Computed values

ZnBr2 (space group I41/acd)
functional: revPBE
remark: it relaxed far from the starting structure
lattice parameter along the a axis: 13.780 Å
cell length c: 21.687 Å
measured: a = 11.434, c = 21.8 Å

NdB4 (space group P4/mbm)
functional: r2SCAN-L
lattice parameter along the a axis: 7.236 Å
cell length c: 4.119 Å
measured: a = 7.22, c = 4.102 Å

L21 AlZrNi₂
functional: MS2
lattice parameter along the a axis: 6.076 Å
measured: a = 6.12 Å

orthorhombic CsB₃O₅ (space group P2₁2₁2₁, no. 19)
functional: DFT (PBEsol)
lattice parameter along the a axis: 5.826 Å
cell length b: 8.402 Å
cell length c: 10.018 Å
measured: a = 6.213, b = 8.521, c = 9.17 Å (diffraction, on the paper's own axes)

orthorhombic NiLuC₂ (space group Amm2, no. 38)
functional: PBE+D3
lattice parameter along the a axis: 3.420 Å
cell length b: 4.467 Å
cell length c: 5.919 Å
measured: a = 3.451, b = 4.479, c = 5.986 Å (single crystal, 298 K, single-crystal XRD, on the paper's own axes)

Nb5Si3 (space group I4/mcm)
functional: revTPSS
lattice parameter along the a axis: 6.558 Å
cell length c: 11.834 Å
measured: a = 10, c = 5.07 Å (β, W5Si3 type)

AlTi₂N MAX phase
functional: AM05
lattice parameter along the a axis: 2.959 Å
cell length c: 13.548 Å
measured: a = 2.98, c = 13.61 Å (MAX phase)

orthorhombic CuMg₂ (space group Fddd, no. 70)
functional: r2SCAN0
lattice parameter along the a axis: 5.247 Å
cell length b: 9.011 Å
cell length c: 18.179 Å
measured: a = 5.29, c = 18.33 Å (on the paper's own axes)

haydeeite (Cu₃MgO₆H₆Cl₂)
functional: r2SCAN meta-GGA
lattice parameter along the a axis: 6.227 Å
cell length c: 5.778 Å
measured: a = 6.273, c = 5.747 Å (293 K, diffraction)

orthorhombic W₂BiSmO₉ (space group Pnma, no. 62)
functional: PBE0
lattice parameter along the a axis: 32.526 Å
cell length b: 5.673 Å
cell length c: 3.999 Å
measured: a = 32.38, b = 5.664, c = 3.996 Å (293 K, diffraction, on the paper's own axes)

TiS3 (space group P21/m)
functional: revPBE
lattice parameter along the a axis: 5.113 Å
cell length b: 3.444 Å
cell length c: 11.344 Å
interaxial angle β: 90.36 °
measured: a = 4.948, b = 3.379, c = 8.748 Å (single crystal, single-crystal X-ray diffraction, on the paper's own axes)

B2 GaNi
functional: OFR2
lattice parameter along the a axis: 2.872 Å
measured: a = 2.87 Å (B2)

rock-salt KBr (space group Fm3̄m, no. 225)
functional: HSEsol
lattice parameter along the a axis: 6.550 Å
measured: a = 6.59 Å (298 K)

chalcopyrite CdGeP2 (space group I-42d)
functional: rVV10
lattice parameter along the a axis: 5.832 Å
cell length c: 11.022 Å
measured: a = 5.741, c = 10.775 Å

monoclinic In₂Na₂GeSe₆ (space group Cc, no. 9)
functional: HSE06+D3
lattice parameter along the a axis: 12.655 Å
cell length b: 7.864 Å
cell length c: 12.659 Å
interaxial angle β: 109.34 °

cubic V₄GaSe₈
functional: rVV10
lattice parameter along the a axis: 10.310 Å
measured: a = 10.141 Å (cubic lacunar spinel, powder, 300 K, x-ray diffraction)

cuprostibite (Cu₂Sb)
functional: B3LYP
lattice parameter along the a axis: 4.107 Å
cell length c: 6.237 Å
measured: a = 4, c = 6.103 Å (C38 type, tetragonal, X-ray diffraction)

C15 NbCo2 (space group Fd-3m)
functional: DFT (PBEsol)
lattice parameter along the a axis: 6.647 Å
measured: a = 6.76 Å (C15)

1T-TiS₂
functional: r2SCAN meta-GGA
lattice parameter along the a axis: 3.424 Å
cell length c: 5.969 Å
measured: a = 3.407, c = 5.695 Å (CdI2 type, single crystal, X-ray diffraction)

Ag8SnSe6 (space group Pmn21)
functional: r2SCAN+D4
remark: it relaxed far from the starting structure
lattice parameter along the a axis: 8.001 Å
cell length b: 7.787 Å
cell length c: 10.946 Å
measured: a = 11.07 Å (β', 298 K, on the paper's own axes)

orthorhombic Cu₂CsI₃ (space group Cmcm, no. 63)
functional: r2SCAN0
lattice parameter along the a axis: 10.403 Å
cell length b: 13.402 Å
cell length c: 6.209 Å
measured: a = 10.505, b = 13.147, c = 6.072 Å (diffraction, on the paper's own axes)

BiAgCs₂Cl₆ double perovskite (space group Fm3̄m, no. 225)
functional: r2SCAN0
lattice parameter along the a axis: 10.804 Å
measured: a = 10.793 Å (cubic double perovskite, single crystal, 298 K, single-crystal X-ray diffraction)

WOCl4 (space group I4)
functional: vdW-DF-cx
lattice parameter along the a axis: 8.620 Å
cell length c: 3.890 Å
measured: a = 8.48, c = 3.99 Å

anti-CdCl2-type Y₂C
functional: optB86b-vdW
lattice parameter along the a axis: 3.584 Å
cell length c: 18.194 Å
measured: a = 3.625, c = 17.964 Å (diffraction)